{"formula": "CaZrO3", "sg": "R-3c, rhombohedral", "xc": "HSE06", "volume [Å³/atom]": 13, "measured": "CaZrO3 (Pm-3m): volume = 12.99 Å³/atom (diffraction)"}
{"formula": "Cr3C2", "sg": "P4/mbm", "case": "+1% biaxial strain in the (110) plane", "xc": "PET-OMAD-S (machine-learned potential)", "energy relative to the unstrained structure [meV per atom]": 2.665, "average in-plane stress (tensile positive) [GPa]": 5.175}
{"formula": "BaCa3O4", "sg": "Cmmm, orthorhombic", "case": "under 1.5 GPa pressure", "xc": "HSE06", "first-shell O bond distance (max.) [angstrom]": 2.601, "volume change [%]": -1.451}
{"formula": "In2BrI", "case": "two-dimensional crystal", "xc": "PBEsol+D3(BJ)+U", "remark": "doubtful", "E_vac − E_VBM [eV]": 5.3}